DFT results

| Crystal | Symmetry | Case | Functional | Remark | Result | measured |
|---|---|---|---|---|---|---|
| trigonal Sr2CN2F2 | No. 164 | +0.5% strain applied along the [1-100] axis | HSE06 | - | ⟨ε_⊥⟩ -0.139 % | - |
| triclinic tantalum niobium silver chloride TaNbAgCl12 | No. 1 | - | r2SCAN+D3(BJ) | - | density 3.538 g/cm^3; ⟨d_NN⟩ 2.360 Å; unit cell dimension a 6.231 Å; lattice parameter b 6.551 Å; unit-cell parameter c 10.72 Å; Ta–neighbour distance averaged over the 6 closest atoms 2.366 Å | - |
| AlGaN2 | Pmc21 | - | HSE06 | - | computed bandgap energy 4.38 eV | - |
| tetragonal silver cadmium zirconium sulfide Ag2CdZrS4 | No. 121 | biaxial ε_∥ = -1%, (100) plane | r²SCAN | - | softest optical mode frequency at q = 0 (negative if unstable) 35.04 cm-1 | - |
| γ-SrRh2As2 | - | +3.6% strain applied along the [001] axis | PBEsol | - | average DOS within approximately ±0.2 eV of the Fermi level 0.529 states/eV per atom; E_strained − E_unstrained 3.654 meV atom⁻¹; uniaxial stress (tension positive) 1.896 GPa | - |
| Sr3PbO4 | Amm2 | - | r²SCAN | - | computed bandgap energy 2.30 eV | - |
| hexagonal intermetallic RuPd5 | No. 189 | - | r2SCAN+rVV10 | - | average DOS within approximately ±0.2 eV of the Fermi level 1.809 states/eV per atom | - |
| Al6As5Sb | C222 | - | PET-OMAD-S+D3(BJ) (machine-learned potential) | - | incompressibility 69 GPa | - |
| 4H-GaSe | - | uniaxial ε_[11-20] = +2%, ε_⊥ = 0 | RS-DDH | - | computed minimum direct energy gap 1.674 eV | GaSe (P63mc): band gap = 2.3 eV (film, 3 layers, 77 K, scanning tunnelling spectroscopy) |
| orthorhombic Au2CdSiS4 | No. 31 | - | PET-MAD-S 1.6 (machine-learned potential) | - | G_Hill 12.54 GPa; Hill Young's modulus E_H 32.66 GPa; Hill-averaged Poisson ratio 0.302; polycrystalline longitudinal sound velocity 2.686 km/s; transverse acoustic velocity v_T in polycrystalline form 1.431 km/s; Θ_D (elastic) 168.7 K | - |
| orthorhombic TiNbCN | No. 51 | - | AM05 | doubtful: it includes the strain energy of another functional's geometry | E_form -1.09 eV per atom | - |
| Sn2TaSe4Te2 | C2/m | - | r²SCAN | - | average DOS within approximately ±0.4 eV of the Fermi level 0.356 states/eV per atom | - |
| tetragonal intermetallic La4ZnIn | No. 123 | - | PBEsol | - | incompressibility 36 GPa | - |
| monoclinic intermetallic Cu5In | No. 12 | +3% biaxial strain parallel to (001), zero out-of-plane strain | r²SCAN | without LO-TO splitting | highest Γ-point phonon frequency 211 cm-1 | - |
| rhombohedral indium aluminum antimonide InAlSb2 | No. 160 | -0.8% strain applied along the [11-20] axis | HSE06 | - | volume per atom 32.0 A^3/atom | - |
| hexagonal intermetallic TiNbAl | No. 194 | - | MACE-MPA-0 (machine-learned potential) | - | volume per atom 16.8 A^3/atom | - |
| C15 NbCr2 | No. 227 | +0.8% strain applied along the [001] axis | HISS+SOC | - | volume per atom 13.4 A^3/atom | unstrained NbCr2 (Fd-3m): volume = 14.13 Å³/atom (diffraction) |
| Ti4AlC2As | P-6m2 | - | r²SCAN | - | average DOS within approximately ±0.2 eV of the Fermi level 0.537 states/eV per atom | - |
| CsNa2YCl6 | R3 | - | r2SCAN+D3(BJ)-ATM | - | softest optical mode frequency at q = 0 (negative if unstable) 40.39 cm-1; one-third of the trace of the high-frequency dielectric tensor 2.574; directionally averaged long-wavelength refractive index 1.604; n_e − n_o -0.007 | - |
| rhombohedral indium gallium arsenide In4Ga3As7 | No. 160 | - | PBEsol | - | incompressibility 60 GPa | - |
| rhombohedral W3TeSe8 | No. 166 | - | rVV10 | doubtful: the cell and its end members may not have kept one structure | enthalpy of mixing ΔH_mix from the R-3m end members TeSe2 and WSe2 183.9 meV atom⁻¹ | - |
| orthorhombic Ca4Ir2Pt2C3N | No. 69 | - | SG4 | - | average DOS within approximately ±0.4 eV of the Fermi level 0.426 states/eV per atom | - |
| monoclinic Ga2AlN2As | No. 8 | in the Ga2AlN2P lattice | PBEsol | without LO-TO splitting | highest Γ-point phonon frequency 674 cm-1 | - |
| orthorhombic aluminum indium nitride AlInN2 | No. 26 | - | GLLB-SC | - | computed minimum direct energy gap 2.552 eV | Al0.5In0.5N (alloy, wurtzite, P63mc): optical gap = 2.56 eV (film, sputtered on sapphire, degenerate n-type 10^20-10^21 cm-3, Burstein-Moss shifted) |
| tetragonal intermetallic Mg2PdAg | No. 123 | - | MACE-MPA-0 (machine-learned potential) | - | E_form -0.50 eV per atom | - |
| cubic lanthanum cadmium silicide La2CdSi | No. 225 | - | PBEsol | - | softest optical mode frequency at q = 0 (negative if unstable) 107.1 cm-1; EPC constant λ 0.554; electronic mean free path ℓ at 300 K 4.493 nm | - |
| orthorhombic francium gold bromide Fr4AuBr3 | No. 65 | - | r2SCANh | - | volume per atom 51.6 A^3/atom | - |
| CaPdGa6 | P4/mmm | on the lattice of CaPdAl6 | HSE06 | - | average DOS within approximately ±0.2 eV of the Fermi level 0.251 states/eV per atom | - |
| BaGa4Zn3 | P4/mmm | - | vdW-DF-C09 | - | E_form -0.28 eV per atom | - |
| monoclinic MgCd3TeS2Se | No. 6 | - | LDA | - | hole effective mass (harmonic mean over directions) 0.355 m_0; enthalpy of mixing ΔH_mix from the Pm end members MgCd3S3Se and MgCd3Te3Se 21.43 meV atom⁻¹ | - |
| orthorhombic Ta2NbAsB2 | No. 38 | in the Ta2NbAsP2 lattice | TM | - | average DOS within approximately ±0.2 eV of the Fermi level 0.788 states/eV per atom | - |
| trigonal intermetallic MgLaNi2Bi2 | No. 164 | - | HSE06 | - | softest optical mode frequency at q = 0 (negative if unstable) 57.93 cm-1 | - |